Simulation summary

| compound | symmetry | system | method | remark | calculated E_gap [eV] | experimental value |
|---|---|---|---|---|---|---|
| beta-GaN | - | - | DFT (r2SCAN) | - | 2.1 | band gap = 3.3 eV (cubic) |
| AuYS₂ | R3̄m, #166 | - | rev-vdW-DF2 | - | 1.7 | - |
| Zr₂HfGeO₈ | C2/m, #12 | - | PBE0 | - | 4.6 | - |
| Al₂ZnTi₃ | P4/mmm, #123 | - | OFR2 | - | 0.0 | - |
| ordered Na₁.₅Li₀.₅BF₅ | C2/m, #12 | - | GW (G0W0 from r2SCAN) | - | 11.7 | - |
| CuScS₂ | P3m1, #156 | - | rSCAN | - | 1.2 | band gap = 2.05 eV (powder, diffuse reflection spectroscopy) |
| Co₂MnMg | P4/mmm, #123 | - | HSE03 | doubtful: it relaxed to a cell whose proportions differ from the given one's by over 8% | 0.0 | - |
| K3HCl2 | P-3m1 | +1.5% uniaxial strain along [11-20], other dimensions held | DFT (PBEsol) | - | 3.5 | - |
| VTi₅ | P6̄2m, #189 | - | DFT (r2SCAN) | - | 0.0 | - |
| ordered Ga₀.₆Al₀.₄N | Imm2, #44 | - | hybrid DFT (HSE06) | - | 3.8 | Ga0.6Al0.4N (alloy, wurtzite, P63mc): band gap = 4.22 eV (film, 295 K, optical transmission) |
| ordered InAl₀.₅Ga₀.₅BAs₃ | P1, #1 | at the lattice parameters of In₂AlGaB₂P₆ | M06-SX | - | 0.9 | - |
| CdNi₄Yb | F4̄3m, #216 | -3% isotropic strain within the (111) plane | r2SCAN+SOC | - | 0.0 | - |
| Pd₃Hf₂Mg | P4/mmm, #123 | - | hybrid DFT (HSE06) | - | 0.0 | - |
| Mg3Rh2Ni | Cmmm | - | OFR2 | - | 0.0 | - |
| In₂Si | I4/mcm, #140 | at the lattice parameters of In₂Al | DFT (r2SCAN) | - | 0.0 | - |
| PbAg₂GeCl₆ | R3, #146 | - | GW (G0W0 from HSE06) | - | 5.4 | - |
| FeNi3 | P4/mmm | - | rVV10 | not the ground state | 0.0 | - |
| CuCs₅Sb₂ | R3̄m, #166 | - | CAM-B3LYP | - | 3.8 | - |
| PdSrSb | P6̄m2, #187 | +3% uniaxial deformation along [11̄00], cell otherwise fixed | rev-vdW-DF2 | - | 0.0 | - |
| Cu2Sb-type AlMnGe | P4/nmm, #129 | uniaxially strained by +2% along [001] | PBEsol+SOC | - | 0.0 | unstrained AlMnGe (P4/nmm): band gap = 0 eV (metallic, no gap) |
| HfSr₂S₄ | I4/mmm, #139 | at the lattice parameters of Ba₂HfS₄ | r2SCANh | - | 1.7 | - |
| Ga2Se3 | I41md | - | DFT (PBEsol) | - | 1.7 | Ga2Se3 (phase not stated): band gap = 1.9 eV |
| AlGaSrS₄ | P4/nbm, #125 | at the lattice parameters of BaGaAlS₄ | hybrid DFT (HSE06) | - | 3.9 | - |
| InSiS₃ | P3̄1m, #162 | - | rVV10 | - | 0.9 | - |
| Cu₃AsS₄ | P4̄3m, #215 | +3% isotropic strain within the (111) plane | HSE12 | doubtful | 0.8 | unstrained Cu3AsS4 (Pmn21): band gap = 1.28 eV (powder, diffuse reflectance absorption edge) |
| GaCdPSe | R3m, #160 | - | hybrid DFT (HSE06) | - | 1.5 | - |
| AlNbTaTi | F4̄3m, #216 | - | SOGGA | - | 0.0 | - |
| AlB2N3 | Cmc21 | at 8 GPa | MN12-SX | - | 5.9 | - |
| Zn₅HgS₄Te₂ | R3, #146 | [112̄0], [0001] shear strain component = +4.5% | SCAN0 | - | 2.3 | - |
| Mo3Ru | P4/mmm | on the lattice of Ta3Ru | OFR2 | - | 0.0 | unstrained Mo3Ru (A15, Pm-3n): band gap = 0 eV (a metal, no gap) |
| CaMg₂I₆ | C2/m, #12 | - | DSH | - | 5.3 | - |
| PbMgSr₂S₄ | P2/m, #10 | - | DD-r2SCANH | - | 3.4 | - |